compound  symmetry  system  functional  remark  result  expt.
Ni1 O2  R-3m, no. 166  two-dimensional crystal, 4-layer  LDA  -  cleaving energy 0.29 J m-2  -
MnGeO3  C2/c  -  PBEsol  not the ground state  highest spin magnetic moment among all atomic sites 4.244 μB  ordered moment 4.29 μB (for Mn, 4 K, neutron powder diffraction)